## Ta2W2Mo (No. 42), -2.4% uniaxial strain along [001], other dimensions held
GGA-PBE results
density of states within about 0.2 eV of the Fermi energy: 0.528 states/eV per atom

## ScBiO3 (No. 161)
MACE-MPA-0 (machine-learned potential) results
average volume per atom: 14 Å³ per atom
observed: ScBiO3 (C2): volume 13.73 Å³/atom (diffraction)

## ordered Ga0.5Al0.5As (No. 8), Cm order
GGA-PBE results
ΔH_f: -0.4 eV per atom

## HfZr2TiSe8 (No. 10), +1% biaxial strain in the (100) plane
rev-vdW-DF2 results
density of states within about 0.4 eV of the Fermi energy: 0.236 states/eV per atom
strain-induced change in total energy: 1.642 meV atom⁻¹
average of the two in-plane principal stresses (tension taken as positive): 1.198 GPa

## WVS2Te2 (No. 156)
GGA-PBE results
remark: doubtful: it includes the strain energy of another functional's geometry
ΔH_f: -0.5 eV per atom

## ordered AlAs0.25Sb0.75 (No. 160), +1% biaxial strain in the (0001) plane
GGA-PBE results
conduction-band effective mass: 0.08 m0

## ordered Sn0.75Ge0.25O2 (No. 65), -3% uniaxial strain along [001]
GGA-PBE results
a: 6.777 Å
b-axis length: 6.787 Å
c-axis lattice parameter: 6.130 Å
density ρ: 6.557 g/cm^3
mean nearest-neighbour (NN) spacing: 1.983 Å
shortest Sn nearest-neighbour distance: 2.046 Å

## WSi3O8 (No. 5), +2% uniaxial strain along [001]
HSE06@PBE results
calculated minimum direct band gap: 2.795 eV

## PtAg5 (No. 164)
MACE-MPA-0 (machine-learned potential) results
compression modulus: 104 GPa

## SnHf5N8 (No. 166), -1% biaxial strain in the (0001) plane
GGA-PBE results
conduction-band effective mass: 0.32 m0

## NaSbSeTe, sheet, +1.2% uniaxial strain along a shortest lattice vector
r²SCAN+D3(BJ) results
CBM depth below vacuum: 4.4 eV

## BaPbHf2O6 (P4/mmm)
GGA-PBE results
calculated E_g: 3.5 eV